{"compound": "MAX-phase Ti2AlN", "method": "DFT-PBEsol", "DOS within ~0.4 eV of EF [states/eV per atom]": 0.454}
{"compound": "(100) tetragonal diiron arsenide surface", "system": "9.2 Å thick film", "method": "DFT (r2SCAN)", "remark": "doubtful: it includes the strain energy of another functional's geometry", "surface energy [J/m²]": 1.22}
{"compound": "(11-20) Al2AsBi surface", "space_group": "P3m1", "system": "8.5 Å thick film", "method": "DFT-PBEsol", "ionization potential (IP) [eV]": 4.78}
{"compound": "HfN", "space_group": "P63/mmc", "system": "Zr substituting for Hf, under -3% of biaxial strain in the (0001) plane, 25% Zr", "method": "DFT-PBE", "DOS within ~0.4 eV of EF [states/eV per atom]": 0.289}
{"compound": "(10-10) Co3Cu3Al2 surface", "space_group": "R-3m", "system": "5.8 Å thick film", "method": "DFT-PBEsol", "DOS within ~0.2 eV of EF [states/eV per atom]": 0.928, "spin polarization P close to the Fermi level [%]": -56.24, "largest atomic spin magnetic moment [μB]": 1.485}
{"compound": "(110) rubidium auride surface", "space_group": "Pm-3m", "system": "17.8 Å thick film", "method": "DFT-PBE", "surface energy [J/m²]": 0.15}
{"compound": "Cu2ScN2I", "space_group": "I-4m2", "system": "(100) surface, 4.0 Å film", "method": "DFT-PBE", "nearest-neighbor distance averaged over all atoms [Å]": 2.063, "z_max − z_min of the slab's atomic positions [Å]": 7.840, "shortest interatomic distance d_min [Å]": 1.801}
{"compound": "SnSeS", "system": "(110)-oriented slab, film thickness ~8 Å, {100}-oriented with respect to the parent cubic axes, O in place of the outermost S", "method": "DFT-PBEsol", "nearest-neighbor distance averaged over all atoms [Å]": 2.407, "thickness excluding van der Waals radii [Å]": 6.271, "shortest interatomic distance between a substituted site and the remainder of the film [Å]": 2.044}
{"compound": "(11-20) CdHgS2 surface", "space_group": "R3m", "system": "8.4 Å thick film", "method": "PBE0@PBE", "ionization potential (IP) [eV]": 6.81}
{"compound": "Li2ZrTeO6", "space_group": "R3", "experiment": "optical gap 4.06 eV (at an unstated temperature)", "method": "r2SCANh", "computed width of the largest electronic gap close to EF [eV]": 4.250, "computed energy separation between the highest filled and lowest empty states [eV]": 4.250}
{"compound": "WMoTe4", "space_group": "Pm", "system": "2D form, 2 layers thick", "method": "PBE+D3(BJ)", "work function φ [eV]": 4.40}
{"compound": "HfZr2N3", "space_group": "Cm", "system": "neutral nitrogen vacancy (VN) (site 6 of 6), 36-atom host supercell, chemical potentials taken from the elemental phases", "method": "DFT (r2SCAN)", "defect formation enthalpy ΔHf [eV]": 3.68}
{"compound": "Cd2I3Cl", "space_group": "R-3m", "system": "neutral native cadmium interstitial (Cd_i), 24-atom host supercell, chemical potentials taken from the elemental phases", "method": "DFT (LDA)", "defect formation enthalpy ΔHf [eV]": 1.26}
{"compound": "(11-20) AlBN2 surface", "space_group": "P3m1", "system": "7.1 Å thick film", "method": "DFT (r2SCAN)", "computed bandgap energy [eV]": 2.90}
{"compound": "(11-20) ZrNbN2 surface", "space_group": "P-6m2", "system": "9.2 Å thick film", "method": "DFT (r2SCAN)", "computed bandgap energy [eV]": 0.00}
{"compound": "NaCrN2", "space_group": "I-42d", "method": "DFT-PBE", "DOS within ~0.4 eV of EF [states/eV per atom]": 0.373, "largest atomic spin magnetic moment [μB]": 1.066}